## tetragonal KLiWO4 (space group I-4, #82)
PET-OMat-S (machine-learned potential) results
cell volume per atom: 20.1 A^3/atom

## tetragonal ordered ScBiTe0.5Se0.5 (space group P4mm, #99), under biaxial strain of -1% in the (100) plane
r²SCAN results
cell volume per atom: 26.0 A^3/atom

## trigonal Sr3Ta2TiO9 (space group P-3m1, #164), -1.6% strain applied along the [11-20] axis
HSE06 results
cell volume per atom: 12.6 A^3/atom

## triclinic C32H34N2O2S2 (space group P-1, #2)
rVV10 results
remark: doubtful: the cell isn't fully relaxed
cell volume per atom: 8.9 A^3/atom
expt.: volume = 9.44 Å³/atom (173 K, diffraction)